{"formula": "NaHf3N4", "sg": "P63/mmc", "xc": "DFT-r2SCAN", "root mean square Fermi velocity [10⁵ m/s]": 5.95, "Drude plasma frequency for E ∥ a [eV]": 4.07, "b-axis plasma frequency [eV]": 4.07, "plasma frequency along the c axis [eV]": 0.75}
{"formula": "scandium vanadium oxide ScV2O6", "sg": "#8", "xc": "r²SCAN+U", "magnetization M [μ_B/atom]": 0.0}
{"formula": "Zn2GeSiP4", "sg": "#82", "case": "start: r²SCAN", "xc": "G0W0@r²SCAN", "smallest direct quasiparticle gap from G0W0 on top of r2SCAN [eV]": 2.18, "offset of the smallest direct gap above the band gap in G0W0 starting from r2SCAN [eV]": 0.13}
{"formula": "magnesium beryllium telluride MgBe2Te3", "sg": "#36", "case": "temperature: 900, carriers: electrons, doping: 19", "xc": "DFT-r2SCAN", "ratio of the maximum n-type power factor along the best axis to the worst-axis power factor at the same carrier concentration (AMSET, 900 K)": 1.5, "peak n-type ZT at 900 K with an assumed lattice thermal conductivity": 1.65, "electron DP constant [eV]": 3.1, "electronic relative permittivity ε_el provided to AMSET": 6.3}
{"formula": "titanium oxide Ti3O", "sg": "#163", "xc": "G0W0@r²SCAN", "G0W0 electron lifetime at 2 eV [fs]": 4.6, "λ_IMFP of electrons at an energy of 2 eV (G0W0) [nm]": 0.7, "λ_IMFP of electrons at an energy of 5 eV (G0W0) [nm]": 0.4, "hot-hole lifetime at 2 eV (G0W0) [fs]": 3.7, "G0W0 hole inelastic mean free path at 2 eV [nm]": 0.6}
{"formula": "BaZn(BO3)F", "sg": "P-6", "xc": "r²SCAN+rVV10", "ΔH_f [eV atom⁻¹]": -2.8}
{"formula": "strontium lanthanum gallium oxide SrLaGaO4", "sg": "#63", "xc": "r²SCAN with the gap of HSE06, with independent particles", "maximum principal index of refraction at λ = 450 nm": 2.07}
{"formula": "zirconium iron germanide ZrFe3Ge2", "sg": "#194", "xc": "r²SCAN, with independent particles", "imaginary refractive index k of the film at 365 nm": 2.21, "365 nm refractive index (RI) of the film": 2.44}
{"formula": "La5ZnPb3 intermetallic", "sg": "#193", "case": "(10-10)-oriented surface", "xc": "DFT-r2SCAN", "workfunction [eV]": 3.6}
{"formula": "BaPd2Al intermetallic", "sg": "#59", "xc": "r²SCAN+rVV10", "bulk modulus B [GPa]": 58}
{"formula": "aluminum tantalum oxide AlTaO4", "sg": "#60", "case": "temperature: 300", "xc": "Boltzmann equation in PET-MAD, on a structure that the potential relaxed and DFT didn't", "orientationally averaged κ_ph at room temperature from the BTE with MLIP force constants [W/mK]": 11.06, "κ_ph at room temperature along the most thermally conductive direction, from the BTE using a machine learning potential (MLP) [W/mK]": 13.88, "LTC in the most thermally resistive direction at room temperature from the phonon Boltzmann equation with MLIP force constants [W/mK]": 7.40, "lattice thermal conductivity anisotropy ratio κ_max/κ_min at room temperature (BTE, machine-learned potential)": 1.88, "mean lattice contribution to the thermal conductivity at room temperature with all elements monoisotopic (Boltzmann equation, machine-learnt potential) [W/mK]": 11.07, "MLIP-BTE average phonon linewidth normalized by frequency at room temperature [%]": 1.28, "experimental value": "AlTaO4 (C2/m): thermal conductivity 3.9 W/(m K) (polycrystal, 94.5% dense, 298 K, laser flash with DSC heat capacity)"}
{"formula": "Cu(ClO3)2", "sg": "P21", "xc": "r²SCAN+U", "bulk modulus B [GPa]": 21}
{"formula": "silver mercury chloride Ag2HgCl5", "sg": "#15", "xc": "Meep, on r²SCAN+rVV10 with the gap of HSE06", "extinction ratio of the wire grid at 248 nm [dB]": 4.8, "wire-grid transmittance T at λ = 248 nm [%]": 81}
{"formula": "Zr3Ru4In intermetallic", "sg": "#229", "xc": "DFT-r2SCAN", "crystallographic density D_x [g/cc]": 9.72, "energy relative to competing phases [meV per atom]": -44, "cohesive energy (E_coh) [eV atom⁻¹]": 6.20, "density of states at the Fermi level [per eV per atom]": 0.30}
{"formula": "K2NaBP2", "sg": "#12", "xc": "DFT-HSE06", "calculated E_gap [eV]": 2.5}
{"formula": "plagionite (Pb5Sb8S17)", "xc": "r²SCAN+rVV10", "ΔH_f [eV atom⁻¹]": -0.4}
{"formula": "scandium ruthenium silicide Sc3RuSi3", "sg": "#62", "case": "(0 0 1)-oriented surface", "xc": "DFT-r2SCAN", "workfunction [eV]": 3.5}
{"formula": "Sr4Pd5Zn3 intermetallic", "sg": "#6", "case": "(1 0 1)-oriented surface", "xc": "DFT-r2SCAN", "E_surf [J m-2]": 0.6}
{"formula": "chalcopyrite CdGeAs2", "xc": "HSE06+D3", "calculated smallest direct gap [eV]": 0.70, "calculated SOC-corrected band gap [eV]": 0.64, "crystallographic density D_x [g/cc]": 5.73, "energy relative to competing phases [meV per atom]": -11, "experimental value": "band gap 0.53 eV (chalcopyrite, 298 K), band gap 0.53 eV (0 K), density 5.6 g/cm³ (chalcopyrite, pycnometric)"}
{"formula": "strontium calcium tungsten oxide Sr2CaWO6", "sg": "#87", "xc": "DFT-HSE06", "calculated E_gap [eV]": 4.5, "experimental value": "Sr2CaWO6 (double perovskite, P21/c): band gap 3.51 eV (powder, optical gap quoted from earlier work)"}
{"formula": "BaAg2SiTe4", "sg": "#23", "xc": "DFT-HSE06", "calculated smallest direct gap [eV]": 0.18}
{"formula": "Ti3V intermetallic", "sg": "#63", "xc": "DFT-r2SCAN", "calculated E_gap [eV]": 0.0}
{"formula": "Sr2Ge3O8", "sg": "#12", "xc": "the Bethe-Salpeter equation for an X-ray absorption spectrum (on r²SCAN's bands)", "remark": "at one of O's 3 sites", "BSE-calculated cross-section σ at the first peak of the oxygen K-edge NEXAFS spectrum [Mb]": 1.41}
{"formula": "rock-salt SnTe", "sg": "Fm-3m", "xc": "r²SCAN+rVV10", "photon-energy span of the hyperbolic band [eV]": 0.00, "CIELAB chroma C*_ab": 7, "L* value": 88.6, "a* (+ red, − green)": 7, "CIELAB yellow-blue coordinate b*": 0.0, "fraction of incident solar radiation absorbed by a flat surface [%]": 30}
{"formula": "PbGe2O6", "sg": "#162", "xc": "DFT-r2SCAN", "Debye sound velocity [km s⁻¹]": 3.97, "maximum sound velocity over all directions [km s⁻¹]": 6.91, "minimum sound velocity over all directions [km s⁻¹]": 3.31, "acoustic impedance Z (polycrystal) [MRayl]": 49.5, "Cahill minimum thermal conductivity κ_min at room temperature [W/mK]": 1.27}
{"formula": "chalcopyrite CuBS2", "xc": "r²SCAN+rVV10 with independent particles and HSE06's gap, at 589 nm", "birefringence at 589 nm (if below the direct band gap)": 0.039, "sub-direct-gap refractive index n(589 nm)": 2.83}
{"formula": "Sn2Te5", "sg": "C2/m", "xc": "DFT-r2SCAN", "bulk modulus B [GPa]": 27}
{"formula": "Pd2Al", "sg": "Pnma", "case": "(101) surface", "xc": "DFT-r2SCAN", "workfunction [eV]": 4.6}
{"formula": "samarium manganese titanium oxide Sm2MnTiO6", "sg": "#14", "xc": "r²SCAN+U", "ΔH_f [eV atom⁻¹]": -3.4}
{"formula": "Rb2Au3 intermetallic", "sg": "#71", "xc": "r²SCAN+rVV10", "calculated E_gap [eV]": 0.0}
{"formula": "neodymium copper silicide NdCu2Si2", "sg": "#139", "xc": "DFT-r2SCAN", "volume per atom [A^3/atom]": 16}
{"formula": "chalcopyrite MgSnP2", "xc": "DFT-r2SCAN", "conduction-band effective mass [m_e]": 0.19}